| Crystal | Symmetry | Case | Method | Remark | Result | measured |
|---|---|---|---|---|---|---|
| Ag2ZnSnS4 | I-42m | +1.5% biaxial strain in the (110) plane | HSE06@PBE | - | computed band gap 1.16 eV | - |
| Zn2CdSe3 | Cmc21 | on the lattice of Zn2CdS3 | DFT (PBE) | - | mean electron effective mass 0.11 m_e | - |
| Zn$_{2}$NCl | R3m, rhombohedral | +1% biaxial strain in the (0001) plane | PBE+D3(BJ) | - | lattice constant a 3.477 Å; lattice constant c 19.18 Å; density 4.470 g/cm³; mean distance to the nearest neighbour 2.056 Å; shortest distance from Cl to its first shell of neighbours 2.438 Å; longest distance from Cl to its first shell of neighbours 2.438 Å | - |
| α-NiS | P6$_{3}$/mmc, hexagonal | - | TPSS | - | density of states within about 0.2 eV of the Fermi level 0.614 states/eV per atom; mean Fermi velocity 3.566 10⁵ m/s | - |
| niobium tungsten molybdenum selenide (NbW$_{2}$MoSe$_{8}$) | P3m1, trigonal | - | GFN1-xTB (tight binding) | - | volume 18.8 Å³/atom | - |
| copper oxide (Cu$_{2}$O) | Pn-3m, cubic | -1.2% biaxial strain in the (001) plane | DFT (LDA) | - | hole mass (harmonic mean over directions) 0.319 m_e; energy relative to the unstrained cell 0.482 meV/atom; mean in-plane stress, positive in tension -0.487 GPa | unstrained Cu2O (Pn-3m): hole mass = 0.58 m_e (cyclotron resonance) |
| tungsten sulfide (WS$_{2}$) | - | free-standing 2D crystal | SevenNet-0 (machine-learned potential) | - | lowest optical phonon at the zone centre (negative if imaginary) 210.5 cm⁻¹ | - |
| Pb4SSeTe2 | Pm, #6 | - | PET-OMAD-S (machine-learned potential) | - | volume 31.9 Å³/atom | - |
| PbAl2ZrO6 | I-42m | at 15 GPa | DFT (PBEsol) | - | computed smallest direct gap 2.684 eV | - |
| yttrium lutetium tantalum oxide (YLuTa$_{2}$O$_{8}$) | C2, monoclinic | +3% uniaxial strain along [010] | DFT (PBEsol) | - | hole mass (harmonic mean over directions) 1.855 m_e; energy relative to the unstrained cell 6.155 meV/atom; uniaxial stress, positive in tension 5.642 GPa | - |
| Pb2WTeO8 | I-4 | - | SevenNet-0 (machine-learned potential) | - | shear modulus (Hill average) 18.39 GPa; Young's modulus (Hill average) 50.49 GPa; elastic constant C11 99.01 GPa; elastic constant C12 64.56 GPa; elastic constant C13 48.72 GPa; elastic constant C33 81.51 GPa | - |
| Ru-Ir compound RuIr | R-3m, rhombohedral | - | optB88-vdW | doubtful: it includes the strain energy of another functional's geometry | energy relative to the P4/mmm structure 22.10 meV/atom | - |
| Ru-Cu-Al compound Ru$_{4}$Cu$_{3}$Al$_{3}$ | C2/m, monoclinic | -1.5% biaxial strain in the (001) plane | PET-OMAD-S (machine-learned potential) | - | energy relative to the unstrained cell 2.473 meV/atom; mean in-plane stress, positive in tension -2.046 GPa | - |
| wüstite (FeO) | - | +4.5% uniaxial strain along [111] | DFT (PBEsol) | - | volume 9.6 Å³/atom | unstrained FeO (Fm-3m): volume = 10.12 Å³/atom (298 K, diffraction) |
| Tl$_{3}$AsS$_{3}$ | R3m, rhombohedral | +2.25% shear strain between [0001] and [11-20] | DFT (PBEsol) | - | computed smallest direct gap 0.705 eV | - |
| CsCl-type CaHg | - | - | PBE+D3 | - | bulk modulus 40 GPa | - |